Simulation summary

[GGA-PBEsol] BiSb (Fm-3m): V/N = 31 Å^3/atom
[r²SCAN] Hg4SSe3 (P3m1): V/N = 29 Å^3/atom
[rev-vdW-DF2] PbZnSe2 (P-6m2), at 1.5 GPa: V/N = 29 Å^3/atom
[PBE+D3(BJ)] MgAu3 (P63/mmc): V/N = 17 Å^3/atom [experiment: MgAu3 (Cmcm): volume 16.92 Å³/atom (diffraction)]
[GGA-PBEsol] trigonal BaSi2: V/N = 25 Å^3/atom [experiment: volume 25.20 Å³/atom (diffraction)]
[PBE+D3(BJ)] W2Mo2S7Se (P3m1, no. 156), -2% (0001) biaxial strain: V/N = 17 Å^3/atom
[GGA-PBEsol] VSe (Fm-3m, no. 225), starting from the halite prototype (remark: not the ground state): V/N = 18 Å^3/atom [experiment: VSe (P63/mmc): volume 16.59 Å³/atom (diffraction)]
[SevenNet-l3i5 (machine-learned potential)] Ca3TiCAs2 (P-6m2, no. 187), at 4 GPa (remark: not the ground state): V/N = 22 Å^3/atom